* Zr3GaC (space group #63): DFT-r2SCAN modulus of rigidity 94 GPa, Young's modulus 230 GPa
* ordered Mg0.5Cd0.5Te (space group #160): r²SCAN+rVV10 κ_L along the highest-κ direction at 300 K (r2SCAN, BTE) 6.07 W/(m K)
* Zn2GaO2N (space group #36): DFT-HSE06 aa component of the lattice thermal conductivity tensor at 300 K (phonon Boltzmann equation, DFT-HSE06) 34.59 W/(m K), κ_ph,b (300 K, HSE06 BTE) 38.33 W/(m K), lattice thermal conductivity along the c axis at 300 K (BTE, HSE06) 40.80 W/(m K), phonon mean free path at which the normalized cumulative κ_L reaches 0.5 (BTE with HSE06, T = 300 K) 223.7 nm, HSE06-BTE average κ_lat at 300 K with no isotope scattering 39.88 W/(m K), HSE06-BTE ratio of four-phonon to total scattering for heat-conducting modes at T = 300 K 7.0 %
* D03 Fe3Ga (space group #225): DFT-r2SCAN volume 12.2 Å^3/atom [observed: Fe3Ga (Pm-3m): volume = 12.67 Å³/atom (diffraction)]
* rock-salt SrPo: DFT-r2SCAN bulk modulus B_0 31 GPa
* Fe5Co6Ga (space group Immm): DFT-r2SCAN net magnetic moment μ 2.07 μB per atom
* TiNb3C4 (space group #65): anisotropic Eliashberg theory in PBEsol anisotropic Eliashberg T_c 7.4 K
* AgHg2AlS4 (space group #121): DFT-r2SCAN crystal density 5.86 g/cm3, formation energy ΔE_cp relative to the most competing phases 22 meV atom⁻¹, E_coh per atom 2.96 eV/atom
* Zr2P3S (space group #99): DFT-r2SCAN volume 17.0 Å^3/atom
* Gd5Te7 (space group #12): DFT-HSE06 theoretical energy gap 0.00 eV
* CdZnSb2 (space group P212121): DFT-r2SCAN volume 26.9 Å^3/atom
* Sc5SbTe4 (space group #87): DFT-r2SCAN modulus of rigidity 34 GPa, Young's modulus 87 GPa
* Co4GaGe3(2-1-13) surface (space group #146): DFT-r2SCAN surface energy γ 1.45 J m-2
* LuHgIn(0001) surface (space group #189): DFT-r2SCAN surface energy γ 0.94 J m-2
* Nd6IrO12(0001) surface (space group #148): DFT-r2SCAN surface energy γ 0.83 J m-2
* CaRh2 (space group #227): DFT-PBEsol bulk modulus B_0 142 GPa
* ordered BeTe0.6Se0.4 (space group #119): DFT-HSE06 theoretical energy gap 2.64 eV
* Nd3S4 (space group I4/mmm): r²SCAN, quasi-harmonic to first order direction-averaged linear expansion coefficient α_L(300 K) computed with the r2SCAN functional 8.7 ppm/K, linear thermal expansivity α averaged from 300 K to 1000 K using the r2SCAN meta-GGA 9.2 ppm/K, Grüneisen γ (300 K, r²SCAN) 1.272, r2SCAN thermal pressure coefficient at 300 K 1.85 MPa/K [observed: Nd3S4 (I-43d): linear thermal expansion coefficient = 14.5 10⁻⁶/K]
* orthorhombic Gd2TiO5: HSE06, on the structure from r²SCAN ion-clamped dielectric constant from the HSE06 hybrid functional 3.95
* La6MoO12 (space group #148): BSE on r²SCAN O K-edge XLD 0.34 Mb, redshift of the first oxygen K-edge peak from the conduction band onset by the Bethe-Salpeter equation -2.0 eV
* MgIn2S4 (space group #227): r²SCAN+rVV10 r2SCAN phonon thermal conductivity in the a direction at 300 K from Boltzmann transport theory 7.02 W/(m K), b-axis lattice thermal conductivity at 300 K from the Boltzmann transport equation with r2SCAN 7.02 W/(m K), lattice thermal conductivity κ_L in the c direction at 300 K from the phonon BTE with the r2SCAN functional 7.02 W/(m K), phonon mean free path at 50% cumulative lattice thermal conductivity at 300 K (BTE, r2SCAN) 140.0 nm, r2SCAN-BTE orientationally averaged lattice thermal conductivity at 300 K in the isotopically pure limit 7.04 W/(m K), relative weight of four-phonon processes in the scattering of heat-conducting phonons at 300 K (r2SCAN Boltzmann transport) 8.3 %
* ordered In0.875Al0.125Sb (space group #216): r²SCAN+rVV10 volume 33.9 Å^3/atom
* CaPdIn (space group Pnma): DFT-r2SCAN bulk resistivity at room temperature 18.5 μΩ·cm
* Dy3Ni7Be2 (space group R-3m): DFT-r2SCAN r2SCAN square-wire resistivity ρ (w = 8 nm, T = 300 K, any SOC correction included) 25.1 μΩ·cm, electron Drude lifetime τ_D at T = 300 K from r2SCAN, with spin–orbit correction if any 21.7 fs, phonon-limited resistivity at 77 K from the Ziman formula (r2SCAN, including any spin-orbit correction) 3.53 μΩ·cm, plasma frequency (r2SCAN, with any SOC correction) 3.04 eV, relative increase in electron-phonon resistivity with temperature at 300 K in r²SCAN (spin-orbit correction included, if any) 0.380 % per K, maximum-to-minimum directional resistivity ratio 2.50
* In2SnSe (space group I-42d): DFT-HSE06 N_v*K* for holes (HSE06) 1.7, HSE06 hole effective mass along the lightest direction 0.56 m_0, m_h* in the heaviest direction (HSE06) 0.63 m_0, smallest HSE06-calculated vertical energy distance from the hole band to the next band near the VB edge 0.05 eV, assured valence-band Fermi surface complexity factor N_v*K* from HSE06 1.7, assured HSE06 hole DOS effective mass 0.86 m_0
* GeTeS (space group #14): DFT-HSE06 theoretical energy gap 1.98 eV
* Cu3AlSe4 (space group #121): DFT-r2SCAN crystal density 5.29 g/cm3, formation energy ΔE_cp relative to the most competing phases 2 meV atom⁻¹, E_coh per atom 3.66 eV/atom, density of states at the Fermi energy 0.75 per eV per atom
* Sc2Si3(100) surface (space group #43): DFT-r2SCAN surface energy γ 1.14 J m-2
* HfMoN (space group #129): DFT-r2SCAN plasma frequency anisotropy ω_p,mid/ω_p,max along the principal axes 1, solar-weighted absorptance of a planar surface 50 %, visible light transmission (VLT) at 200 nm film thickness 0.00 %, negative of the ratio of the real to the imaginary part of the permittivity at 555 nm 0.00, R at 555 nm 38 %, reflectance contrast between polarisations at 555 nm 3 points
* MgBe2Te3 (space group #36): DFT-r2SCAN bulk modulus B_0 51 GPa
* MnVO4 (space group Imma): r²SCAN with the gap of HSE06, with independent particles imaginary refractive index k of the film at 248 nm 0.97, film n at 248 nm 2.83
* Mg2ZnP2 (space group #156), temperature: 300: DFT-HSE06 κ_ph at 300 K along the most thermally conductive direction, from the BTE at the HSE06 level 2.27 W/(m K), HSE06-BTE average κ_lat at 300 K with no isotope scattering 2.02 W/(m K), HSE06-BTE ratio of four-phonon to total scattering for heat-conducting modes at T = 300 K 10.7 %, phonon mean free path at which the normalized cumulative κ_L reaches 0.5 (BTE with HSE06, T = 300 K) 12.7 nm, aa component of the lattice thermal conductivity tensor at 300 K (phonon Boltzmann equation, DFT-HSE06) 2.27 W/(m K), κ_ph,b (300 K, HSE06 BTE) 2.27 W/(m K)